[r2SCAN+rVV10] face-centered cubic elemental ruthenium: D(E) averaged from about 0.2 eV below to about 0.2 eV above EF = 1.019 states/eV per atom, mean Fermi speed = 7.179 10⁵ m/s
[DFT-PBE] LaO₂Rb (No. 166): lattice parameter along the a axis = 3.759 angstrom, c = 19.80 angstrom, crystal density = 5.270 g/cm³, average distance from each atom to its closest neighbor = 2.614 angstrom, min. internuclear distance = 2.477 angstrom; vs observed: a = 3.739, c = 19.64 Å (diffraction)
[DFT-PBE] C₂CrMo₃N₂ (No. 187): D(E) averaged from about 0.2 eV below to about 0.2 eV above EF = 0.363 states/eV per atom
[PBE+D3] Ga₂PSb (No. 115): volume per atom = 25 A^3/atom